{"compound": "ordered Sn0.375Ge0.25Si0.375", "space_group": "P3m1", "method": "PBEsol", "elastic constant C33 [GPa]": 127.6, "elastic constant C44 [GPa]": 27.86, "Poisson's ratio (Hill average)": 0.295, "Vickers hardness (empirical estimate) [GPa]": 4.241, "longitudinal speed of sound in a polycrystal [km/s]": 4.520, "transverse speed of sound in a polycrystal [km/s]": 2.437}
{"compound": "ε-hafnium dihydride", "method": "LDA", "volume [Å³/atom]": 8.3, "experiment": "volume = 8.77 Å³/atom (diffraction)"}
{"compound": "Tl4IrO4", "space_group": "C2/m", "method": "HSE06", "largest spin moment on one atom [μB]": 1.429}
{"compound": "GeBiTe3", "space_group": "R-3", "system": "+4.5% uniaxial strain parallel to [1-100]", "method": "HSE06+D3(BJ)", "lowest optical phonon at the zone centre (negative if imaginary) [cm⁻¹]": 32.59}
{"compound": "Ga2AlAs3", "space_group": "I-4m2", "system": "under biaxial strain of +1% in the (001) plane", "method": "LDA", "calculated smallest direct gap [eV]": 0.662}
{"compound": "Li2SrPbSb2", "space_group": "P-3m1", "method": "r2SCAN", "formation energy [eV/atom]": -0.77}
{"compound": "CaYAg2Ge2", "space_group": "P-3m1", "method": "PBEsol", "volume [Å³/atom]": 21.0}
{"compound": "TiAl3-type TaNi3", "system": "under biaxial strain of -1.2% in the (001) plane", "method": "BEEF-vdW", "density of states within about 0.2 eV of the Fermi level [states/eV per atom]": 0.377, "mean Fermi velocity [10⁵ m/s]": 4.378, "energy relative to the unstrained cell [meV/atom]": 3.976, "mean in-plane stress, positive in tension [GPa]": -4.192}
{"compound": "Sn5PbTe6", "space_group": "P-31m", "method": "LDA", "density of states within about 0.4 eV of the Fermi level [states/eV per atom]": 0.205, "shear modulus (Hill average) [GPa]": 20.71, "Young's modulus (Hill average) [GPa]": 53.83, "highest zone-centre vibration of the computed cell [cm⁻¹]": 133.7, "Poisson's ratio (Hill average)": 0.300, "longitudinal speed of sound in a polycrystal [km/s]": 3.236}
{"compound": "TiAuZn2", "space_group": "P4/mmm", "method": "SevenNet-0 (machine-learned potential)", "formation energy [eV/atom]": -0.32}
{"compound": "YBiO2I2", "space_group": "P4mm", "system": "under biaxial strain of +2% in the (001) plane", "method": "r2SCAN+D3(BJ)", "remark": "without LO-TO splitting", "highest zone-center phonon [cm-1]": 460}
{"compound": "Pb4ZnCuO6", "space_group": "C2/m", "method": "SevenNet-l3i5 (machine-learned potential)", "remark": "doubtful: it relaxed to a cell whose proportions differ from the given one's by over 8%", "volume [Å³/atom]": 16.4}
{"compound": "RbTlTeSe4", "space_group": "Cm", "system": "on the lattice of KTlTeSe4", "method": "PBEsol", "remark": "doubtful", "static dielectric constant": 28.6}
{"compound": "ordered Ge0.625Si0.375", "space_group": "R3m", "method": "HSEsol", "calculated band gap [eV]": 0.98}
{"compound": "Sc2InC", "space_group": "R-3m", "method": "HSE06", "volume [Å³/atom]": 18.5}
{"compound": "ThSi2-type yttrium disilicide", "system": "under biaxial strain of -1.5% in the (110) plane", "method": "HSE06", "calculated band gap [eV]": 0.00, "experiment": "unstrained YSi2 (phase not stated): band gap = 0 eV (metallic, no gap)"}
{"compound": "Mo2Ru3", "space_group": "I4/mmm", "method": "PBEsol", "calculated band gap [eV]": 0.00}
{"compound": "TiZrCrRu", "space_group": "P4mm", "method": "PBEsol+DMFT", "calculated band gap [eV]": 0.00}
{"compound": "ZrIr2Pd", "space_group": "P4/mmm", "method": "LDA", "density of states within about 0.2 eV of the Fermi level [states/eV per atom]": 0.681, "mean Fermi velocity [10⁵ m/s]": 4.746}
{"compound": "Ti2InGa", "space_group": "P4/mmm", "system": "on the lattice of Ti2InAl", "method": "r2SCAN", "density of states within about 0.2 eV of the Fermi level [states/eV per atom]": 0.638, "mean Fermi velocity [10⁵ m/s]": 3.755, "Drude plasma energy (mean over directions) [eV]": 4.135, "Drude plasma energy (in the basal plane) [eV]": 4.802, "Drude plasma energy (along c) [eV]": 2.272, "resistivity times mean free path, ρλ (mean over directions) [10⁻¹⁶ Ω m²]": 12.58}
{"compound": "NaBiHf2O6", "space_group": "Imm2", "method": "MACE-MPA-0 (machine-learned potential)", "remark": "without LO-TO splitting", "highest zone-center phonon [cm-1]": 755}
{"compound": "Ca2Cd2SiGe", "space_group": "Imma", "method": "HSE06", "formation energy [eV/atom]": -0.40}
{"compound": "ScRuCo2C", "space_group": "P4/mmm", "system": "under biaxial strain of +1% in the (001) plane", "method": "HSE06", "remark": "doubtful; without LO-TO splitting", "highest zone-center phonon [cm-1]": 584}
{"compound": "BaYSb", "space_group": "P4/nmm", "system": "constrained to the BaCaSb lattice", "method": "PBEsol", "remark": "doubtful", "Drude plasma energy (along c) [eV]": 2.285}
{"compound": "ordered Ge0.8Sn0.2Te", "space_group": "R-3m", "method": "r2SCAN+rVV10", "remark": "doubtful: it includes the strain energy of another functional's geometry", "formation energy [eV/atom]": -0.07}
{"compound": "Cd4Zn2Se3STe2", "space_group": "C2", "method": "TASK", "calculated band gap [eV]": 1.82}
{"compound": "Ga2SiTe", "space_group": "I-42d", "method": "TPSSh", "calculated band gap [eV]": 1.38}
{"compound": "HfTiMoCu", "space_group": "P4mm", "method": "LDA", "remark": "doubtful: it includes the strain energy of another functional's geometry", "formation energy [eV/atom]": -0.12}
{"compound": "Mo2Pb3Sb", "space_group": "Fmm2", "system": "on the lattice of Mo2Sn3Sb", "method": "HSE06", "density of states within about 0.2 eV of the Fermi level [states/eV per atom]": 0.350}
{"compound": "MoRuAg", "space_group": "I4mm", "method": "HSE12s", "density of states within about 0.2 eV of the Fermi level [states/eV per atom]": 0.586, "mean Fermi velocity [10⁵ m/s]": 5.209, "shear modulus (Hill average) [GPa]": 80.02, "Young's modulus (Hill average) [GPa]": 206.2, "elastic constant C11 [GPa]": 295.4, "elastic constant C12 [GPa]": 98.23}
{"compound": "cubic BaFeO3", "space_group": "Pm-3m", "system": "3 GPa", "method": "PBEsol", "density of states within about 0.2 eV of the Fermi level [states/eV per atom]": 0.227, "spin polarisation near the Fermi level [%]": -24.70, "largest spin moment on one atom [μB]": 2.732}
{"compound": "MoCoSi", "space_group": "P-62m", "method": "MACE-MPA-0 (machine-learned potential)", "lowest optical phonon at the zone centre (negative if imaginary) [cm⁻¹]": 107.5}